Calculated properties

Sb4SSeTe4 in R3m, arsenic atom occupying a sulfur lattice site, substitution level 1/4; r2SCAN+D3(BJ); calculated widest gap near the Fermi level: 0.223 eV; calculated gap between filled and empty levels: 0.000 eV
In2Ga3Al3P8 in Pm; HSE; calculated widest gap near the Fermi level: 2.149 eV; calculated gap between filled and empty levels: 2.149 eV
Sn2Ge5Si9 in P1; mBJ; calculated widest gap near the Fermi level: 0.724 eV; calculated gap between filled and empty levels: 0.724 eV
Li2ClBr in P-4m2, tellurium atom occupying a bromine lattice site, substitution level 1/8; GGA-PBEsol; calculated widest gap near the Fermi level: 3.268 eV; calculated gap between filled and empty levels: 0.000 eV
VMgO3 in Cmcm, molybdenum atom occupying a magnesium lattice site, Mo doping level: 25%; r²SCAN; calculated widest gap near the Fermi level: 1.946 eV; calculated gap between filled and empty levels: 0.422 eV
AlIn5P2As4 in P3m1; r²SCAN; calculated widest gap near the Fermi level: 0.567 eV; calculated gap between filled and empty levels: 0.567 eV
NbLiO2 in P63/mmc, zinc atom occupying a lithium lattice site, substitution level 1/8; LDA+U; calculated widest gap near the Fermi level: 1.263 eV; calculated gap between filled and empty levels: 0.000 eV
matlockite-type YOCl, nitrogen atom occupying an oxygen lattice site, substitution level 1/8; DFT-LDA; calculated widest gap near the Fermi level: 3.858 eV; calculated gap between filled and empty levels: 0.000 eV
Y2Sc2In3N7 in R3m; DD-RSH-CAM; calculated widest gap near the Fermi level: 2.363 eV; calculated gap between filled and empty levels: 2.363 eV
Hg3Te2Cl2 in I213, arsenic atom occupying a tellurium lattice site, substitution level 1/8; r²SCAN; calculated widest gap near the Fermi level: 0.999 eV; calculated gap between filled and empty levels: 0.630 eV; vs lab value: undoped Hg3Te2Cl2 (I213): band gap 3.0 eV
KBaSb in P31m, neutral Ba vacancy, 27-atom cell; GGA-PBEsol (remark: doubtful: the moment doesn't fit the electron count, so bands are partly filled on this k-mesh); calculated widest gap near the Fermi level: 0.863 eV; calculated gap between filled and empty levels: 0.000 eV
AgSe2NbO7 in Cmcm, tellurium atom occupying a selenium lattice site, substitution level 1/8; MS0; calculated widest gap near the Fermi level: 1.679 eV; calculated gap between filled and empty levels: 1.679 eV; vs lab value: undoped AgSe2NbO7 (Cmcm): band gap 3.12 eV (powder, 295 K, diffuse reflectance)
ZnCd3O4 in Cmmm, neutral zinc vacancy, 32-atom supercell; r2SCAN+D3(BJ)-ATM; calculated widest gap near the Fermi level: 0.530 eV; calculated gap between filled and empty levels: 0.000 eV; vs lab value: undoped ZnCd3O4 (alloy, Fm-3m): optical gap 2.8 eV
AlIn7N8 in P3m1, neutral nitrogen vacancy (site 1 of 8), 48-atom supercell; r²SCAN (remark: doubtful: the moment doesn't fit the electron count, so bands are partly filled on this k-mesh); calculated widest gap near the Fermi level: 0.589 eV; calculated gap between filled and empty levels: 0.000 eV
ZnCd5Te6 in I222; HSE; calculated widest gap near the Fermi level: 1.030 eV; calculated gap between filled and empty levels: 1.030 eV
In8TeS3Se4 in Pm, neutral indium vacancy (site 8 of 8), 32-atom supercell; HSE06+D3(BJ); calculated widest gap near the Fermi level: 1.329 eV; calculated gap between filled and empty levels: 0.000 eV